r2SCAN0 predicts that EuF2 (Fm-3m) has a calculated band-gap energy of 3.37 eV. CAM-B3LYP gives barium orthovanadate (Ba3V2O8) (R-3m, #166) (on the r2SCAN structure) a calculated band-gap energy of 8.62 eV. In experiments on it, the band gap is 3.8 eV (powder, diffuse reflectance). r2SCANh predicts that CuCd(SeO3)2 (P2_1/c, #14) (on the r2SCAN structure) has a calculated band-gap energy of 3.25 eV. r2SCANh gives tetragonal CsAuBr3 perovskite (I4/mmm, #139) (on the r2SCAN+rVV10 structure) a calculated band-gap energy of 0.75 eV. In experiments on it, the band gap is 1.6 eV (optical measurement). r2SCANh predicts that Hg3AsS4Cl (P6_3mc, #186) has a calculated band-gap energy of 2.33 eV. When Hg3AsS4Cl (P63mc) is measured, the band gap is 2.41 eV (optical absorption). revPBE+D3 gives ytterbium orthovanadate (YbVO4) (I4_1/amd, #141) a calculated band-gap energy of 0.00 eV. As measured, it has an optical gap of 3.79 eV (at an unstated temperature, by optical absorption, on a single crystal). BLYP predicts that Ba2ZnV2O8 (P21/c) has a calculated band-gap energy of 3.32 eV. B3LYP predicts that KCu3S2 (C2/m, #12) (remark: it relaxed far from the starting structure) has a calculated band-gap energy of 1.82 eV. Measurements on it find a band gap of 1.46 eV (powder, UV-vis absorption). HSE06, corrected for spin-orbit coupling predicts that mullite-type Bi2Fe4O9 has a calculated band-gap energy of 3.57 eV. Measurements on Bi2Fe4O9 (Pbam) find a band gap of 2.1 eV (approximate value). G0W0@HSE06 predicts that BaB6 (Pm-3m) (on the HSE06 structure) has a calculated band-gap energy of 0.75 eV. DD-RSH-CAM with spin-orbit coupling gives NaCl-type barium sulfide (on the r2SCAN+rVV10 structure) a calculated band-gap energy of 3.84 eV. As measured, BaS (Fm-3m) has a band gap of 3.8 eV (rock salt, indirect). QSGW gives chalcopyrite zinc germanium phosphide (on the r2SCAN structure) a calculated band-gap energy of 2.24 eV. In experiments on it, the band gap is 2.2 eV. PBE0 gives tetragonal cesium superoxide a calculated band-gap energy of 3.07 eV. revPBE+D3 predicts that FeSi2 (Cmce) has a calculated band-gap energy of 0.87 eV. Experiment gives it a band gap of 0.87 eV (β, pseudo-direct, approximate). rVV10 gives zirconium triiodide (ZrI3) (Pmmn, #59) a calculated band-gap energy of 0.00 eV. AM05 gives SbAs (R3m) a calculated band-gap energy of 0.00 eV. In experiments on it, the band gap is 0 eV (metallic, no gap). G0W0@r2SCAN, plus r2SCAN's shift by spin-orbit coupling predicts that γ-germanium nitride (on the r2SCAN structure) has a calculated band-gap energy of 3.57 eV. DD-RSH-CAM with spin-orbit coupling predicts that lanthanum copper oxytelluride (LaCuOTe) (P4/nmm, #129) (on the r2SCAN structure) has a calculated band-gap energy of 2.41 eV. Experimentally, it has a band gap of 2.31 eV (293 K, optical absorption edge). HSE06 predicts that ZnAl2O4 spinel (Fd-3m) has a calculated band-gap energy of 5.98 eV. vdW-DF-cx gives nichromite (nickel chromite) a calculated band-gap energy of 0.00 eV. In experiments on NiCr2O4 (Fd-3m), the optical gap is 1.8 eV (spinel, ceramic, 298 K, UV-Vis absorption). r2SCANh predicts that chalcopyrite AgFeSe2 (I-42d) (on the r2SCAN structure) has a calculated band-gap energy of 1.52 eV. In experiments on it, the band gap is 0.23 eV (chalcopyrite). G0W0@PBE gives monoclinic NaSbS2 (C2/c) (on the r2SCAN structure) a calculated band-gap energy of 1.82 eV. Measurements on NaSbS2 (C2/c) find an optical gap of 1.73 eV (at room temperature, by diffuse reflectance, on a powder). DD-r2SCANH predicts that galena (lead(II) sulfide) (Fm-3m, #225) (on the r2SCAN+rVV10 structure) (remark: without spin–orbit coupling, which may invert its bands) has a calculated band-gap energy of 0.86 eV. When it is measured, the band gap is 0.41 eV (direct). r2SCAN+D4 gives SnP2S6 (R3) a calculated band-gap energy of 1.59 eV. Measurements on it find a band gap of 2.3 eV (layered rhombohedral R3, single crystal, UV-Vis-NIR transmission). r2SCANh predicts that zircon-type YAsO4 (I41/amd) has a calculated band-gap energy of 5.94 eV. HSE06+D3 predicts that orthorhombic gadolinium manganite has a calculated band-gap energy of 2.03 eV. In experiments on GdMnO3 (Pnma), the band gap is 1.2 eV (UV-visible absorption). B3LYP predicts that Sc3CrO6 (R-3) has a calculated band-gap energy of 5.10 eV. r2SCANh gives cesium antimony iodide (Cs3Sb2I9) (P-3m1, #164) (on the r2SCAN+rVV10 structure) a calculated band-gap energy of 1.93 eV. Experimentally, it has a band gap of 2.05 eV (layered perovskite). PBEsol-1/2 gives CsBi3Se5 (Pnma) (on the r2SCAN+rVV10 structure) a calculated band-gap energy of 1.85 eV. G0W0@HSE06 gives Pb5S2I6 (C2/m, #12) (on the r2SCAN+rVV10 structure) a calculated band-gap energy of 2.90 eV. In the lab, it shows a band gap of 1.73 eV (diffuse reflectance). HSE06+D3 predicts that CaPtO3 (Cmcm) has a calculated band-gap energy of 3.24 eV. HSE06 with spin-orbit coupling predicts that cotunnite-type PbBr2 (Pnma) (on the r2SCAN+rVV10 structure) has a calculated band-gap energy of 3.41 eV. Experimentally, it has an optical gap of 3.97 eV (8 K, polarized reflectance).